PBEsol gives Ge3 Si1 V1 W1 (space group C2) a density of states within about 0.2 eV of the Fermi energy of 0.581 states/eV per atom.
PET-MAD-S 1.6+D3(BJ) (machine-learned potential) gives Au1 Ca2 I1 O2 (space group R-3m) ((10-10) in-plane biaxial strain of +1.5%) an energy relative to the unstrained structure of 3.084 meV/atom and an avg. in-plane stress (+ = tension) of 1.543 GPa.
r²SCAN predicts that Al1 Cs1 Te2 (space group Immm) has a directionally averaged hole effective mass (harmonic mean) of 0.814 m_e.
PBE0 gives Au1 Ir1 S4 (space group P2/m) a calculated bandgap energy of 1.80 eV.
rev-vdW-DF2 predicts that C2 Sc3 Y3 (space group C2/m) (ordered C2/m structure with 50% unlike-atom pairs) (remark: doubtful: it includes the strain energy of another functional's geometry) has an energy difference ΔE with respect to the C2 ordered configuration of -0.075 meV/atom.
PET-OMat-S (machine-learned potential) predicts that Ba2IrO4 (space group I4/mmm) (-1% biaxial strain in the (001) plane) has an energy relative to the unstrained structure of 2.486 meV/atom and an avg. in-plane stress (+ = tension) of -2.596 GPa.
HSE06 gives Ge7C (space group Pmm2) (+1% biaxial strain in the (010) plane) a calculated bandgap energy of 0.00 eV.
PBEsol+DMFT gives L21 MnCo2Sn (uniaxial strain ε = +3% along [110]) a calculated bandgap energy of 0.00 eV.
PBEsol gives Ba1 Cu2 Eu1 F2 Se2 (space group P4mm) an atomic volume of 18.2 A^3/atom.
r²SCAN predicts that Ga5 La1 Pt1 (space group P4/mmm) has an atomic volume of 19.8 A^3/atom.
PBEsol+D3(BJ) predicts that beta-silicon nitride has a mean high-frequency relative permittivity of 4.311, an orientationally averaged refractive index in the long-wavelength limit of 2.076 and a signed birefringence (nε − nω) of 0.019. When it is measured, the electronic permittivity is 4 and the refractive index is 2.05 (β, at 589 nm, in the basal plane).
PBEsol predicts that δ′-Ti2N (space group I41/amd) has an atomic volume of 12.3 A^3/atom. As measured, it has a volume of 12.58 Å³/atom (diffraction).
MACE-MPA-0 (machine-learned potential) predicts that MnFe4Co2Pt (space group I4/mmm) has a Voigt–Reuss–Hill shear modulus of 45.38 GPa, an E_VRH of 125.8 GPa, an elastic constant C11 of 210.8 GPa, an elastic constant C12 of 160.4 GPa, an elastic constant C13 of 184.0 GPa and an elastic constant C33 of 184.3 GPa.
PET-OMat-S (machine-learned potential) gives Cr4AlGa (space group P4/nmm) an enthalpy of formation of -0.08 eV/atom.
PET-OMat-S (machine-learned potential) gives Ta2VSiC4 (space group P3m1) a frequency of the lowest Γ-point optical mode (negative values denote imaginary frequencies) of 48.77 1/cm.
LDA predicts that Al1 Cu1 Mn1 Pt1 (space group F-43m) (AFM ↑↑↓↓) (remark: doubtful) has a relative total energy (ferromagnetic start = 0) of 78.01 meV per Mn atom.
MACE-MPA-0 (machine-learned potential) gives NaSb3O4Br2 (space group Amm2) a Voigt–Reuss–Hill shear modulus of 19.84 GPa, an E_VRH of 50.84 GPa, a Poisson's ratio (Hill) of 0.281, a longitudinal acoustic velocity (polycrystalline average) of 3.486 km s⁻¹, an aggregate shear-wave velocity VS of 1.923 km s⁻¹ and a ΘD (elastic) of 239.3 K.
rSCAN gives Al1 Ga1 S1 Se1 Te1 (space group P1) ((100) in-plane biaxial strain of -1%) a directionally averaged hole effective mass (harmonic mean) of 0.622 m_e, an energy relative to the unstrained structure of 1.594 meV/atom and an avg. in-plane stress (+ = tension) of -0.820 GPa.
MS-PBEl predicts that Ti5Ni3Pd3Al (space group Imm2) has a density of states within about 0.4 eV of the Fermi energy of 1.038 states/eV per atom.
HSE06 predicts that Hf5 Zn3 (space group P4/mmm) ((001) in-plane biaxial strain of -3%) (remark: doubtful: the k-mesh, or the interpolation on it, may be too coarse) has a density of states within about 0.2 eV of the Fermi energy of 0.423 states/eV per atom.
LDA predicts that Al5 Co4 W1 (space group P4/mmm) (remark: doubtful: it includes the strain energy of another functional's geometry) has an enthalpy of formation of -0.50 eV/atom.
TASK gives Au2 Hg1 S2 Se2 Si1 (space group Fmm2) an electron band mass of 0.11 m_e.
r²SCAN predicts that Sr2PtNi3 (space group R-3m) has a calculated density of 8.664 g/cm3, an average nearest-neighbor distance ⟨dNN⟩ of 2.791 Å, a cell parameter a of 5.271 Å, a c of 13.06 Å and a mean distance between the strontium site and the 16 closest atoms of 3.137 Å.
r²SCAN gives Au2 Cu1 Ga2 La1 (space group P-3m1) (remark: doubtful: this method may have relaxed the cell to another structure than the given one) a density of states within about 0.2 eV of the Fermi energy of 0.469 states/eV per atom.
r²SCAN predicts that Br2 Cu1 Fe1 I2 (space group P1) (ε_biax = +2% in the (010) plane, all other strains zero) has a maximum local spin moment of 3.733 Bohr magnetons, an energy relative to the unstrained structure of 1.979 meV/atom and an avg. in-plane stress (+ = tension) of 0.440 GPa.
DD-r²SCANH predicts that tantalum pentoxide (space group C2/m) (uniaxial strain ∥ [100]: +2.4%, transverse dimensions constant) has a calculated bandgap energy of 5.64 eV. Experimentally, unstrained Ta2O5 (phase not stated) has a band gap of 4.0 eV (approximate).
r²SCAN+D3(BJ) predicts that orthorhombic SiS2 (space group Ibam) (+1% uniaxial strain along [001]) has a calculated Eg^dir of 3.498 eV.
SevenNet-l3i5 (machine-learned potential) gives Sr4Sb2S (space group I4/mmm) an atomic volume of 36.9 A^3/atom.
MS2 predicts that Al1 As1 Se1 (space group P21/m) (remark: doubtful: it includes the strain energy of another functional's geometry) has an enthalpy of formation of -0.59 eV/atom.
PBEsol predicts that Ga1 Ni2 V1 (space group P4/mmm) has an elastic constant C13 of 180.1 GPa, an elastic constant C33 of 246.8 GPa, an elastic constant C44 of 127.7 GPa, a Poisson's ratio (Hill) of 0.332, a longitudinal acoustic velocity (polycrystalline average) of 5.953 km s⁻¹ and an aggregate shear-wave velocity VS of 2.988 km s⁻¹.
PBEsol predicts that Hg1 Pb4 Te5 (space group I4/mmm) has an atomic volume of 32.2 A^3/atom.
r²SCAN gives Cu1 In2 Ni2 Pd1 (space group P-6m2) a density of states within about 0.2 eV of the Fermi energy of 0.467 states/eV per atom.